First-principles data

## rhombohedral Ta3W2C5 (space group R-3m, rhombohedral)
r²SCAN+rVV10 results
volume: 10.8 Å³ per atom

## monoclinic ordered MoSe0.75Te1.25 (space group Pm, monoclinic), uniaxial strain ε = +2% along [010]
rVV10 results
remark: doubtful: the average over energy may be far from the value at the Fermi level itself, and can even change the other way
density of states within about 0.4 eV of the Fermi level: 0.373 states/eV per atom

## tetragonal PbTi2SnO6 (space group P4/mmm, tetragonal)
MACE-MPA-0 (machine-learned potential) results
remark: without LO-TO splitting
top optical phonon: 645 cm⁻¹

## cubic magnesium oxide (space group Pm-3n, cubic), -3% biaxial (001) strain at constant perpendicular cell length
DFT-PBE results
calculated band gap: 2.89 eV
experimental value: unstrained MgO (Fm-3m): band gap = 7.8 eV